1. beta-Tl: PET-OMAD-S (machine-learned potential) polycrystalline P-wave velocity 1.867 km/s, aggregate shear-wave velocity VS 0.689 km/s, Debye temperature from elastic wave velocities 76.27 K [experiment: Tl (P63/mmc): longitudinal speed of sound = 1630 m/s (293 K), transverse speed of sound = 480 m/s, or 0.48 km/s; Tl (hcp, P63/mmc): Debye temperature = 79 K]
2. tiemannite (HgSe), at 4 GPa: GGA-PBEsol polycrystalline P-wave velocity 3.167 km/s, aggregate shear-wave velocity VS 1.145 km/s, Debye temperature from elastic wave velocities 128.8 K [experiment: HgSe (F-43m) at ambient pressure: Debye temperature = 151 K (from elastic constants, 10 MHz pulse-echo elastic constants)]
3. MgPdBi [F-43m, no. 216]: PET-OMAD-S (machine-learned potential) polycrystalline P-wave velocity 3.554 km/s, aggregate shear-wave velocity VS 1.695 km/s, Debye temperature from elastic wave velocities 202.5 K
4. α-Ta, at 12 GPa: PET-OMAD-S (machine-learned potential) polycrystalline P-wave velocity 3.814 km/s, aggregate shear-wave velocity VS 1.337 km/s, Debye temperature from elastic wave velocities 177.3 K [experiment: Ta (Im-3m) at ambient pressure: transverse speed of sound = 2036 m/s, or 2.036 km/s (293 K), Debye temperature = 240 K (low-temperature value); Ta (bcc, Im-3m) at ambient pressure: longitudinal speed of sound = 4100 m/s]